Compound	Space group	Case	measured	Theory	Calculated band gap [eV]
ReSeO6	P6/mmm	-	-	GGA-PBE	0.00
Ta2WMo2C5	P3m1	-	-	TPSS	0.00
Y3Ni13B2	P6/mmm	-	-	GGA-PBE	0.00
SrCa3O4	C2/m	-	-	GGA-PBEsol	3.39
cubic lead titanate	Pm-3m	-	-	r2SCAN0	3.79
zirconia	P42/nmc	-	band gap = 5.8 eV (tetragonal)	PBE0@PBE	6.81
h-boron nitride	-	under biaxial strain of +1% in the (0001) plane, other dimensions fixed	unstrained BN (hexagonal, P63/mmc): band gap = 6.5 eV (approximate value)	GW (G0W0 from PBE)	4.77
wurtzite aluminum phosphide	-	-	AlP (phase not stated): band gap = 2.45 eV (approximate)	HSE06 hybrid DFT	2.77
ScTaO4	Pc	at 12 GPa	-	GW (G0W0 from PBEsol)	5.03
NbW2MoS8	Pmm2	under biaxial strain of +2% in the (010) plane, other dimensions fixed	-	PBE+D3(BJ)	0.00
ilmenite-type zinc metastannate	-	under biaxial strain of +1.5% in the (0001) plane, other dimensions fixed	unstrained ZnSnO3 (R-3): optical gap = 3.7 eV (at an unstated temperature, by optical absorption)	HSE06@PBE	3.00
Y3Sc2InN6	P2/m	uniaxial strain ε = +0.75% along [100]	-	PW91	0.60
MoSeTe	-	2D form	-	PW91	1.27
ordered Zr0.5Ti0.5Ge	P-6m2	P-6m2 starting geometry	-	r2SCAN meta-GGA	0.00
Al2InN3	Cmc21	+1.5% biaxial strain parallel to (001)	-	HSE06@PBE	3.10
MoVS4	P-6m2	-	-	r2SCAN+rVV10	0.00